{"compound": "rock-salt columbium carbide(110) slab", "system": "12.6 Å thick", "measured": "NbC (Fm-3m): work function = 3.8 eV", "method": "RPBE", "work function [eV]": 3.70}
{"compound": "Ga2BP3", "space_group": "Cc, No. 9", "method": "PET-MAD-S 1.6 (machine-learned potential)", "volume [A^3/atom]": 16.9}
{"compound": "BaLi2GeS4(100) slab", "space_group": "I-42m, No. 121", "system": "13.4 Å thick", "method": "GGA-PBE", "surface energy γ [J/m²]": 0.40}
{"compound": "Rb2Mg8YLuSb8", "space_group": "C2/m, No. 12", "method": "SevenNet-l3i5 (machine-learned potential)", "incompressibility [GPa]": 37}
{"compound": "cubic zirconium oxide sulfide(001) slab", "system": "8.5 Å thick", "method": "GGA-PBEsol", "electron affinity (EA) [eV]": 2.89}
{"compound": "NbIrSi (niobium iridium silicide)", "space_group": "Pnma, No. 62", "system": "(001)-oriented surface, 7.3 Å thick", "method": "r²SCAN", "mean distance to the closest neighbouring atom [Å]": 2.475, "film thickness (nucleus to nucleus) [Å]": 5.755, "shortest interatomic contact [Å]": 2.363}
{"compound": "Sn3Ge3N8", "space_group": "R3", "system": "neutral Ge interstitial, 28-atom cell, from the pure elements", "method": "MACE-MPA-0 (machine-learned potential)", "energy of formation [eV]": 2.52}
{"compound": "Ba2Fe4P3Br3", "space_group": "Amm2, No. 38", "method": "GGA-PBEsol", "formation energy from the elements [eV per atom]": -0.66}
{"compound": "SnGeO4", "space_group": "P21/c", "system": "(010) surface, 7.4 Å film", "method": "HSE06@PBE", "electron affinity (EA) [eV]": 6.20}
{"compound": "ordered MoSe0.25S0.75Te", "system": "two-dimensional (2D) nanosheet", "method": "HSE", "remark": "doubtful", "E_vac − E_VBM [eV]": 6.21}
{"compound": "Y4CdAs4S(11-20) slab", "space_group": "R3m, No. 160", "system": "4.5 Å thick", "method": "GGA-PBE", "E_vac − E_VBM [eV]": 4.87}
{"compound": "GeCu2O4(101) slab", "space_group": "I-42m, No. 121", "system": "4.1 Å thick", "method": "BLYP", "electron affinity (EA) [eV]": 6.64}
{"compound": "TaNbO5 (tantalum niobium oxide)", "space_group": "Cm, No. 8", "system": "(010)-oriented surface, 3.8 Å thick", "method": "AM05", "electron affinity (EA) [eV]": 3.79}
{"compound": "HfTiVN3", "space_group": "Imm2", "system": "(010) surface, 4.4 Å film", "method": "GGA-PBE", "work function [eV]": 2.83}
{"compound": "ordered Sn0.5Si0.5C", "space_group": "P-4m2, No. 115", "system": "neutral tin-site vacancy, 32-atom simulation cell", "method": "r²SCAN", "mean outward relaxation of the nearest neighbours around the defect [Å]": 0.028, "maximum host-atom displacement [Å]": 0.203}
{"compound": "lithium chloride(10-10) slab", "space_group": "P63mc, No. 186", "system": "6.8 Å thick", "method": "r²SCAN", "electron affinity (EA) [eV]": 1.33}
{"compound": "InAlBAs3", "space_group": "P3m1, No. 156", "system": "neutral arsenic-on-aluminum antisite defect, 24-atom simulation cell", "method": "PBE+D3", "electronic density of states near the Fermi level (within about 0.4 eV) [states/eV per atom]": 0.162}
{"compound": "diarsenic triselenide", "space_group": "C2/m, No. 12", "system": "two-dimensional (2D) nanosheet, N = 2 layers", "method": "GGA-PBE", "electron affinity (EA) [eV]": 4.39}
{"compound": "TiWN (titanium tungsten nitride)", "space_group": "Cm, No. 8", "system": "zirconium atom occupying a titanium lattice site (site 1 of 2), with 11.1% zirconium", "method": "GGA-PBEsol", "electronic density of states near the Fermi level (within about 0.4 eV) [states/eV per atom]": 0.394}
{"compound": "Ru5Rh2", "space_group": "C2/m", "system": "(100) surface, 13.2 Å film", "method": "rev-vdW-DF2", "calculated bandgap [eV]": 0.00}
{"compound": "β-trisilicon tetranitride", "space_group": "P63/m, No. 176", "measured": "Si3N4 (cubic spinel, Fd-3m): band gap = 4.8 eV (powder, soft X-ray absorption and emission spectroscopy)", "method": "r²SCAN+D4", "calculated Eg (direct) [eV]": 5.064}
{"compound": "LuThAl6", "space_group": "P-6m2", "system": "neutral Lu-on-Al antisite (12-fold site), 24-atom cell", "method": "optB88-vdW", "electronic density of states near the Fermi level (within about 0.4 eV) [states/eV per atom]": 0.434}
{"compound": "HfSSe", "space_group": "P-3m1, No. 164", "method": "HSE03", "calculated Eg (direct) [eV]": 2.116}
{"compound": "BeZnSTe(010) slab", "space_group": "Cm, No. 8", "system": "3.9 Å thick", "method": "GGA-PBEsol", "E_vac − E_VBM [eV]": 5.90}
{"compound": "Mg3ICl5", "space_group": "P31m, No. 157", "system": "neutral magnesium-on-chlorine antisite defect (site 1 of 2), 27-atom supercell, elemental reference states", "method": "rev-vdW-DF2", "energy of formation [eV]": 5.46}
{"compound": "ordered In0.8Ga0.2P0.4As0.6", "space_group": "Imm2, No. 44", "method": "LAK", "remark": "doubtful: it includes the strain energy of another functional's geometry", "formation energy from the elements [eV per atom]": -0.44}
{"compound": "MgZnO2", "space_group": "R-3m", "system": "Cu substituting for Zn, under +1% of biaxial strain in the (0001) plane ({111} on the underlying cubic axes), 1 in 7", "method": "GGA-PBE", "lattice parameter a [Å]": 3.072, "cell parameter along the c axis [Å]": 14.70, "mean dopant-site bond length (CN = 6) [Å]": 2.181, "per-atom volume change ΔV/V0 [%]": -0.187}
{"compound": "LiBeAs (lithium beryllium arsenide)", "space_group": "P4/nmm, No. 129", "system": "(001)-oriented surface, 18.2 Å thick", "method": "PBE0@PBE", "calculated bandgap [eV]": 2.36}
{"compound": "Fe-Pt-Ni compound Fe2PtNi", "space_group": "Pmmm, No. 47", "system": "(110)-oriented surface, 8.5 Å thick", "method": "GGA-PBEsol", "work function [eV]": 5.12}
{"compound": "TaNbAsP", "space_group": "Imm2", "system": "(010) surface, 5.1 Å film", "method": "GGA-PBEsol", "work function [eV]": 4.50}
{"compound": "ordered In0.5Ga0.5P", "space_group": "P3m1, No. 156", "system": "neutral indium-site vacancy, 36-atom supercell, elemental reference states", "method": "GGA-PBEsol", "remark": "doubtful", "energy of formation [eV]": 3.48}
{"compound": "ordered ZnS0.75Te0.25(11-20) slab", "space_group": "P3m1, No. 156", "system": "9.8 Å thick", "method": "RPBE", "E_vac − E_VBM [eV]": 5.20}